Computed values

Within vdW-DF-cx, intermetallic La3Sc [Imm2] is found to have a D(E) averaged from about 0.4 eV below to about 0.4 eV above EF of 1.702 states/eV per atom.
Ga4AsN3 [P-43m] was studied in GGA-PBEsol, where its cell volume per atom equals 13.8 Å³/atom.
Measurements on MnSb2Se4 (C2/m) find a = 13.076, b = 3.965, c = 15.236 Å (single crystal, single-crystal X-ray diffraction, on the paper's own axes). MnSb2Se4 [C2/m] was studied in rev-vdW-DF2, where its a-axis lattice constant equals 13.11 Å, its unit cell dimension b equals 3.991 Å, its length of lattice vector c equals 15.15 Å and its conventional unit-cell parameter β equals 115.6 deg.
A Cd-on-Ga substitution (site 3 of 5) in ordered In0.375Ga0.625N [P3m1] (1 in every 15 substituted) was studied in r²SCAN, where its a-axis lattice constant equals 3.334 Å, its length of lattice vector c equals 21.88 Å, its average bond length at the dopant site (4 nearest neighbors) equals 2.231 Å and its change in cell volume per atom equals 1.510 %.
Hf substituting for In (site 1 of 2) in InGaP2 [Cm] (11.1% Hf) was studied in GGA-PBEsol (remark: doubtful: the moment doesn't fit the electron count, so bands are partly filled on this k-mesh), where its total magnetization of the cell equals 0.749 Bohr magnetons and its max. atomic spin moment ms equals 0.265 Bohr magnetons.
In2CO [P3m1] was studied in GGA-PBEsol, where its cell volume per atom equals 16.3 Å³/atom.
Within GGA-PBE, the (100) surface of PdZnAl4 [I422] (12.4 Å film) is found to have a surface energy per unit area of 1.04 J/m^2.
Within GGA-PBE, Cd substituting for Mg (site 2 of 2) in Mg6AlSn [P-6m2] (1 in 18) is found to have an a-axis lattice constant of 6.248 Å, a length of lattice vector c of 5.147 Å, an average bond length at the dopant site (12 nearest neighbors) of 3.142 Å and a change in cell volume per atom of 0.093 %.
Within GGA-PBE, KScHfSnO6 [Pm] is found to have a theoretical density of 5.579 g/cm^3, a ⟨dNN⟩ of 2.082 Å, an a-axis lattice constant of 5.131 Å, a unit cell dimension b of 3.522 Å, a length of lattice vector c of 7.860 Å and a conventional unit-cell parameter β of 90.08 deg.
When Pd (fcc, Fm-3m) is measured, the mean surface energy is 2.1 J/m². the Pd(001) surface [Fm-3m] (d_slab = 5.9 Å) was studied in GGA-PBE (remark: doubtful: it includes the strain energy of another functional's geometry), where its surface energy per unit area equals 1.66 J/m^2.
Within GGA-PBEsol, a neutral vacant N site (next to 1 Hf, 2 Ti and 3 Zr) in ordered Hf0.25Zr0.5Ti0.25N [P2/m] (32 atoms per supercell) is found to have a D(E) averaged from about 0.4 eV below to about 0.4 eV above EF of 0.357 states/eV per atom.
the NiAs-type TiS(10-10) surface (d_slab = 8.3 Å) was studied in GGA-PBE (remark: doubtful: it includes the strain energy of another functional's geometry), where its surface energy per unit area equals 1.20 J/m^2.
Within WC, GeSi9 [I-4] is found to have a computed largest energy gap near the Fermi level of 0.454 eV and a computed occupied-unoccupied gap of 0.454 eV.
ordered In0.4Ga0.4Al0.2P [Cm] was studied in r²SCAN, where its shortest interatomic distance equals 2.355 Å.
Within LDA (VWN), the 4H-Cu(0001) surface [P63/mmc] (d_slab = 14.5 Å) is found to have a D(E) averaged from about 0.2 eV below to about 0.2 eV above EF of 0.329 states/eV per atom.
the intermetallic TiCd(100) surface [P4/nmm] (d_slab = 10.0 Å) was studied in WC (remark: doubtful: it includes the strain energy of another functional's geometry), where its surface energy per unit area equals 1.54 J/m^2.
the antifluorite Li2Se(110) surface (d_slab = 4.3 Å) was studied in r²SCAN, where its surface energy per unit area equals 0.47 J/m^2.
Measurements on unstrained Cu2O (phase not stated) find a band gap of 2.1 eV (298 K, from conductivity slope or optical absorption edge, not stated which). Cu2O (copper oxide) [P42/nnm] (at a (001) biaxial strain of +0.8%) was studied in HSE, where its computed largest energy gap near the Fermi level equals 2.025 eV and its computed occupied-unoccupied gap equals 2.025 eV.
Within r²SCAN, a neutral vacant Ge site (next to 1 Se and 5 Te) in Sn4Ge2Se3Te3 [Pm] (24 atoms per supercell) is found to have a computed largest energy gap near the Fermi level of 0.577 eV and a computed occupied-unoccupied gap of 0.000 eV.
Within PET-OMAD-S+D3(BJ) (machine-learned potential), an isolated sheet of ordered Bi2S0.5Se0.5Te2 [C2/m] (2-layer stack) is found to have a cleavage energy Ecl of 0.68 J/m^2.
In the lab, FeAlF5 (Immm) shows a volume of 11.71 Å³/atom (diffraction). FeAlF5 (iron aluminum fluoride) [Immm] was studied in SevenNet-l3i5 (machine-learned potential), where its cell volume per atom equals 12.3 Å³/atom.
PbGe2Si3C6 [P31m] was studied in GGA-PBEsol, where its relative permittivity εr (electronic contribution, averaged over directions) equals 8.553 and its long-wavelength index of refraction (isotropic average) equals 2.925.
Within PBEsol+D3, a N-on-O substitution (5-fold site) in double perovskite Sr2CuTeO6 (x_N = 16.7%) (remark: doubtful: the moment doesn't fit the electron count, so bands are partly filled on this k-mesh) is found to have a total magnetization of the cell of 1.844 Bohr magnetons and a max. atomic spin moment ms of 0.559 Bohr magnetons.
Ru9Hg3BC2 [P-3m1] was studied in SevenNet-0 (machine-learned potential), where its cell volume per atom equals 14.3 Å³/atom.